First-principles data

[GFN1-xTB (tight binding)] AlGaP2 [F-43m]: volume per atom = 21.9 A^3/atom
[vdW-DF-cx] LuPtCd2 [P4/mmm], on the lattice of LuPtIn2: calculated energy gap = 0.00 eV
[WC] Nb2Ta3C5 [I4/mmm] (remark: doubtful: it includes the strain energy of another functional's geometry): formation energy per atom = -0.66 eV/atom
[DFT (PBE)] ψ-In2Au3: near-Fermi-level density of states (DOS, window half-width ≈ 0.2 eV) = 0.287 states/eV per atom
[PET-OMat-S (machine-learned potential)] Al2Zn2O5 [P6_3/mmc], P = 4 GPa: volume per atom = 10.3 A^3/atom
[rSCAN] Mg2GeSiN4 [Pc], [100] axis strained by +2%, remaining dimensions unchanged: CBM effective mass = 0.31 mₑ
[DFT (LDA)] NiCoMn2 [Pmmm] (remark: doubtful: it includes the strain energy of another functional's geometry): formation energy per atom = 0.00 eV/atom
[SevenNet-0 (machine-learned potential)] MnAuSrAs2 [I-4m2]: lowest optical phonon frequency at Γ (imaginary shown as negative) = -40.21 cm⁻¹
[revPBE] In2O [Pn-3m] (remark: without LO-TO splitting): maximum zone-center phonon frequency (no LO-TO splitting) = 224 cm⁻¹
[DFT (PBEsol)] CrFeSi2 [P2_1], ε_[100] = +1.5%, uniaxial: magnetic moment = 0.17 μB/atom
[r2SCAN+D3(BJ)] LiSbSe2 [R-3m]: calculated energy gap = 0.85 eV
[DFT (r2SCAN)] InGa2Al3As6 [Pm]: lowest optical phonon frequency at Γ (imaginary shown as negative) = 50.18 cm⁻¹
[PBE+U] Al2CoNa4O6 [Pnnm]: lattice parameter a = 9.988 Å, unit-cell parameter b = 12.01 Å, unit cell dimension c = 3.293 Å
[SevenNet-0 (machine-learned potential)] Zn2Be2S3Se [P3m1]: G_VRH = 33.46 GPa, Young's modulus E in the Hill approximation = 86.53 GPa, single-crystal elastic constant C11 = 114.6 GPa, single-crystal elastic constant C12 = 51.07 GPa, single-crystal elastic constant C13 = 40.12 GPa, single-crystal elastic constant C33 = 135.9 GPa
[DFT (LDA)] GeSi3C4 [Pmm2], -1% biaxial strain parallel to (001): near-Fermi-level density of states (DOS, window half-width ≈ 0.2 eV) = 0.182 states/eV per atom, E(ε) − E(0) = 2.841 meV atom⁻¹, mean biaxial stress (tension positive) = -4.290 GPa
[DFT (r2SCAN)] NiKPS4 [P4_2/mnm] (remark: doubtful): reciprocal of the direction-averaged inverse hole effective mass = 4.332 mₑ
[PBE+D3(BJ)] CdZnCl2Br2 [Cm], +3% biaxial strain in the (100) plane: reciprocal of the direction-averaged inverse hole effective mass = 1.482 mₑ, E(ε) − E(0) = 9.469 meV atom⁻¹, mean biaxial stress (tension positive) = 2.066 GPa
[PET-OMat-S+D3(BJ) (machine-learned potential)] rhombohedral tungsten disulphide: volume per atom = 17.6 A^3/atom; vs experiment: volume = 17.74 Å³/atom (diffraction)
[PBE+D3] rock-salt sodium iodide, ε_[111] = -1.5%, uniaxial: CBM effective mass = 0.28 mₑ
[rev-vdW-DF2] MgSnS2 [P4mm]: volume per atom = 24.4 A^3/atom
[GFN1-xTB (tight binding)] SnSi2Ge3 [P3m1], -0.8% biaxial strain parallel to (11-20): volume per atom = 24.4 A^3/atom
[DFT (r2SCAN)] RuMoN [I-4m2], P = 12 GPa: lattice parameter a = 4.106 Å, unit cell dimension c = 8.023 Å, density = 10.36 g/cm3, mean nearest-neighbour (NN) spacing = 2.049 Å, shortest Ru–neighbor distance in the first coordination shell = 2.058 Å, largest Ru–ligand distance in the first coordination shell = 2.146 Å
[optB88-vdW] hexagonal indium(III) nitride (remark: doubtful): single-crystal elastic constant C44 = 45.03 GPa, Voigt-Reuss-Hill Poisson ratio ν_VRH = 0.318, Vickers hardness (empirical model) = 7.765 GPa, polycrystalline longitudinal sound velocity = 5.368 km s⁻¹, speed of sound (shear waves, polycrystal) = 2.772 km s⁻¹, Debye temperature ΘD from the average sound velocity = 366.8 K; vs experiment: nanoindentation hardness = 8.8 GPa (295 K, nanoindentation on the basal faces), Debye temperature = 660 K (wurtzite, calorimetric, calorimetry); InN (P63mc): C44 = 55 GPa (film, grazing-incidence inelastic x-ray scattering)
[PET-MAD-S 1.6 (machine-learned potential)] Sn5STe4 [I4/mmm]: volume per atom = 31.1 A^3/atom